YC2 (P6/mmm, No. 191) / PET-OMAD-S (machine-learned potential) (remark: doubtful: it relaxed to a cell whose proportions differ from the given one's by over 8%; without LO-TO splitting) / top optical phonon: 539 cm-1
sinoite (Si2N2O), at 6 GPa / PET-OMat-S (machine-learned potential) / mean lattice thermal conductivity at 300 K: 70.14 W/(m K) / mean lattice thermal conductivity at 300 K with a single isotope of each element: 71.16 W/(m K)
ZB GaAs, -3% biaxial strain in the (001) plane / GFN1-xTB (tight binding) / volume: 23.3 Å³/atom; vs experiment: unstrained GaAs (F-43m): volume = 22.59 Å³/atom (diffraction)
WRuCuAl5 (P4/mmm) / DFT-PBEsol (remark: without LO-TO splitting) / top optical phonon: 389 cm-1
ZrTa2C3 (P-3m1, No. 164) / DFT-PBEsol / volume: 11.5 Å³/atom
L10 TiAl, -2.4% uniaxial strain along [110] / DFT-PBEsol / mean transverse strain: 0.911 %
O3-NaRhO2, -3% biaxial strain in the (0001) plane / HSE06@PBE / calculated smallest direct gap: 3.306 eV; vs experiment: unstrained NaRhO2 (R-3m): band gap = 1.8 eV (298 K, UV-vis diffuse reflectance)
breithauptite (NiSb) (P63/mmc, No. 194), at 5 GPa / DFT-PBEsol / phonon-limited resistivity at 300 K: 7.7 μΩ cm
LiSbTe2 (R-3m, No. 166) / DFT-PBEsol / volume: 27.4 Å³/atom
Nowotny–Juza LiZnAs, at 8 GPa / r2SCAN+rVV10 / calculated band gap: 1.19 eV; vs experiment: LiZnAs (F-43m) at ambient pressure: band gap = 1.51 eV (300 K, optical absorption edge)
KLiTe (P4/nmm, No. 129) / DFT-PBEsol / lattice constant a: 4.779 Å / lattice constant c: 7.650 Å / density: 3.301 g/cm³ / mean distance to the nearest neighbour: 3.058 Å; vs experiment: a = 4.839, c = 7.717 Å (diffraction)
hexagonal InN, +3.6% uniaxial strain along [11-20], other dimensions held / GFN1-xTB (tight binding) / energy relative to the unstrained cell: 8.027 meV/atom / uniaxial stress, positive in tension: 4.006 GPa
wurtzite AlN (P63mc, No. 186), +0.75% uniaxial strain along [11-20] / TPSS / volume: 10.6 Å³/atom; vs experiment: unstrained AlN (P63mc): volume = 10.43 Å³/atom (diffraction)
PbCdSe2 (R-3m, No. 166) / DFT-PBEsol / lattice constant a: 4.156 Å / lattice constant c: 20.26 Å / density: 7.851 g/cm³ / mean distance to the nearest neighbour: 2.888 Å
MgPbSe2 (R-3m, No. 166) / PET-MAD-S 1.6 (machine-learned potential) / mean lattice thermal conductivity at 300 K: 1.545 W/(m K) / lattice thermal conductivity across the c axis at 300 K: 1.462 W/(m K) / lattice thermal conductivity along the c axis at 300 K: 1.709 W/(m K) / mean lattice thermal conductivity at 300 K with a single isotope of each element: 1.553 W/(m K)
delta-TiH2, -3% biaxial strain in the (001) plane / DFT-PBEsol / density: 3.986 g/cm³ / mean distance to the nearest neighbour: 1.893 Å / shortest distance from Ti to its first shell of neighbours: 1.893 Å / longest distance from Ti to its first shell of neighbours: 1.893 Å / strain normal to the (001) plane: 5.429 %; vs experiment: unstrained TiH2 (fcc, Fm-3m): density = 3.752 g/cm³
ordered Rb0.5K0.5H (P4/mmm, No. 123) / DFT-PBEsol / density: 2.177 g/cm³ / mean distance to the nearest neighbour: 2.889 Å / mean distance from K to its 6 nearest neighbours: 2.890 Å / mean distance from Rb to its 6 nearest neighbours: 2.890 Å
rutile IrO2 / PET-OMAD-S (machine-learned potential) / shear modulus (Hill average): 100.5 GPa / Young's modulus (Hill average): 270.1 GPa / elastic constant C11: 322.5 GPa / elastic constant C12: 275.3 GPa / elastic constant C13: 202.6 GPa / elastic constant C33: 624.2 GPa
BeZnS2 (P-4m2), -3.6% uniaxial strain along [001] / LDA (VWN) / hole mass (harmonic mean over directions): 0.424 m_e
rock-salt BaS (Fm-3m, No. 225), at 2 GPa / PBEsol on HSE06 bands with spin–orbit coupling / electron mobility at 300 K (mean over directions): 46.72 cm²/(V s)
rock-salt CsCl (Fm-3m, No. 225) / PET-OMAD-S (machine-learned potential) / longitudinal speed of sound in a polycrystal: 2.612 km/s / transverse speed of sound in a polycrystal: 1.385 km/s / elastic Debye temperature: 133.8 K; vs experiment: CsCl (CsCl structure, Pm-3m): transverse speed of sound = 1.585 km/s (polycrystal, derived from elastic constants and density, VRH average), Debye temperature = 159 K (298 K, from elastic constants); CsCl (CsCl type, Pm-3m): longitudinal speed of sound = 2.82 km/s (286 K, Hill average from single-crystal constants, ultrasonic pulse)
SrZn2Sb2 (P-3m1, No. 164) / DFT (r2SCAN) (remark: doubtful) / density of states within about 0.2 eV of the Fermi level: 0.019 states/eV per atom
HfTiC (Cmmm, No. 65) / DFT-PBEsol / energy of formation: -0.68 eV/atom
antifluorite Na2Se (Fm-3m), +2% biaxial strain in the (110) plane, other dimensions held / DFT (LDA) / energy relative to the unstrained cell: 4.114 meV/atom / mean in-plane stress, positive in tension: 1.253 GPa